{"formula": "Cs", "sg": "Im-3m", "case": "+3% biaxial strain in the (111) plane, other dimensions held", "xc": "PBEsol", "⟨dNN⟩ [Å]": 5.201, "minimum first-shell coordination distance d_min of Cs [Å]": 5.201, "maximum first-shell Cs–neighbour separation r_max [Å]": 5.340}
{"formula": "MgZnAl4O8", "sg": "F-43m", "xc": "SevenNet-l3i5 (machine-learned potential)", "minimum optical phonon frequency ω_min at the Γ point (imaginary modes negative) [cm^-1]": 194.4}
{"formula": "Hf4CN2", "sg": "F222", "xc": "PBEsol", "volume [Å3/atom]": 13.3}
{"formula": "rock-salt silicon carbide", "sg": "Fm-3m", "xc": "LAK", "density of states N(E) averaged over approximately EF ± 0.2 eV [states/eV per atom]": 0.104}
{"formula": "LiAgSbNbO6", "sg": "R3", "xc": "SevenNet-l3i5+D3(BJ) (machine-learned potential)", "G_VRH [GPa]": 72.67, "modulus of elasticity (Hill average) [GPa]": 188.0, "elastic constant C11 [GPa]": 251.8, "elastic constant C12 [GPa]": 92.03, "elastic constant C13 [GPa]": 110.8, "elastic constant C33 [GPa]": 234.5}
{"formula": "CaMnN2", "sg": "P63/mmc", "case": "spins alternating (0001) planes", "xc": "PBEsol", "magnetization M [μB per atom]": 0.00}
{"formula": "ScYN2", "sg": "P4/mmm", "xc": "LDA", "elastic constant C44 [GPa]": 146.8}
{"formula": "half-Heusler ScNiBi", "xc": "r2SCAN", "calculated direct band gap [eV]": 1.127}
{"formula": "Ni2Cu3", "sg": "C2/m", "case": "+2% (001) biaxial strain", "xc": "PBE", "lattice parameter a [Å]": 8.126, "unit-cell parameter b [Å]": 3.667, "cell length c [Å]": 5.711, "volumetric mass density [g/cc]": 8.737, "⟨dNN⟩ [Å]": 2.499, "minimum first-shell coordination distance d_min of Cu [Å]": 2.496}
{"formula": "alpha-tantalum metal", "xc": "r2SCAN", "volume [Å3/atom]": 18.1, "measured": "volume = 18.06 Å³/atom (diffraction)"}
{"formula": "La2Y2Sc2O9", "sg": "P3m1", "case": "with the lattice vectors of La2Y2Lu2O9", "xc": "HSEsol", "calculated band gap Eg [eV]": 4.30}
{"formula": "Hg2SSe", "sg": "P3m1", "case": "-2.25% (0001) biaxial strain", "xc": "PBEsol", "volume [Å3/atom]": 26.6}
{"formula": "titanium aluminide", "sg": "Cmmm", "xc": "PBEsol", "remark": "doubtful: it relaxed to a cell whose proportions differ from the given one's by over 8%", "density of states N(E) averaged over approximately EF ± 0.2 eV [states/eV per atom]": 0.917, "Fermi velocity averaged over the Fermi surface [10⁵ m/s]": 3.657}
{"formula": "Ag4CuPdIn2", "sg": "Pmm2", "xc": "PBE", "calculated band gap Eg [eV]": 0.00}
{"formula": "Mg2ScTa", "sg": "Pmm2", "case": "+1% (001) biaxial strain", "xc": "PBEsol", "calculated band gap Eg [eV]": 0.00}
{"formula": "tungsten diselenide", "case": "ultrathin sheet, uniaxially strained in-plane by +3%, normal to a shortest lattice vector", "xc": "PET-OMAD-S (machine-learned potential)", "strain energy per atom [meV per atom]": 9.836, "uniaxial stress as force per unit width (positive for tension) [N/m]": 3.179}
{"formula": "Sr3Rh2O7", "sg": "I4/mmm", "xc": "PBEsol", "density of states N(E) averaged over approximately EF ± 0.4 eV [states/eV per atom]": 0.605, "degree of spin polarisation around EF [%]": -28.91, "maximum local spin moment [μ_B]": 0.599}
{"formula": "Ga7Te10", "sg": "R32", "case": "+2% biaxial strain in the (0001) plane, other dimensions held", "xc": "PET-MAD-S 1.6 (machine-learned potential)", "strain energy per atom [meV per atom]": 2.946, "mean in-plane normal stress in the tension-positive convention [GPa]": 0.712}
{"formula": "Ga2NCl", "sg": "P-6m2", "xc": "rev-vdW-DF2", "heat of formation [eV atom⁻¹]": -0.40}
{"formula": "L10 NiFe", "case": "-1.5% (100) biaxial strain", "xc": "PBE", "calculated band gap Eg [eV]": 0.00}
{"formula": "Ti3NiSi8", "sg": "Cmmm", "xc": "PET-OMat-S (machine-learned potential)", "heat of formation [eV atom⁻¹]": -0.26}
{"formula": "BaEuSnS4", "sg": "P21/c", "xc": "PBE+U", "volume [Å3/atom]": 28.2}
{"formula": "GeSi2O6", "sg": "C222", "case": "+2.4% biaxial strain in the (100) plane", "xc": "PBEsol", "remark": "doubtful", "harmonic average of the effective mass of holes over crystal directions [m_e]": 2.696}
{"formula": "BaTaO3", "sg": "Pm-3m", "xc": "PBE", "density of states N(E) averaged over approximately EF ± 0.2 eV [states/eV per atom]": 0.246}
{"formula": "Ga5AlP4As2", "sg": "P3m1", "case": "-0.8% uniaxial strain along [11-20]", "xc": "GFN1-xTB (tight binding)", "strain energy per atom [meV per atom]": 0.284, "uniaxial tensile stress (negative in compression) [GPa]": -0.529}
{"formula": "Ta2MoTiSi4", "sg": "Pmm2", "xc": "LDA", "density of states N(E) averaged over approximately EF ± 0.2 eV [states/eV per atom]": 0.448}
{"formula": "rock-salt zirconium mononitride", "case": "+3% (110) biaxial strain", "xc": "r2SCAN", "remark": "without LO-TO splitting", "top zone-centre optical mode [cm^-1]": 474}
{"formula": "NaLiCrO4", "sg": "Cmcm", "xc": "optB88-vdW", "effective mass of electrons [m_e]": 5.14}
{"formula": "Mg2ZnO3", "sg": "P-3m1", "xc": "WC", "effective mass of electrons [m_e]": 0.31}
{"formula": "In3GaTe2Se2", "case": "sheet, +2% uniaxial strain in its plane, at right angles to a shortest lattice vector", "xc": "HSE06", "valence band maximum below the vacuum level [eV]": 6.07}
{"formula": "Al3PAsSb", "sg": "P3m1", "case": "with the lattice vectors of Ga3PAsSb", "xc": "HSE06", "calculated band gap Eg [eV]": 1.10}
{"formula": "H2SeO4", "sg": "P212121", "xc": "rev-vdW-DF2", "volume [Å3/atom]": 11.3, "measured": "volume = 11.54 Å³/atom (diffraction)"}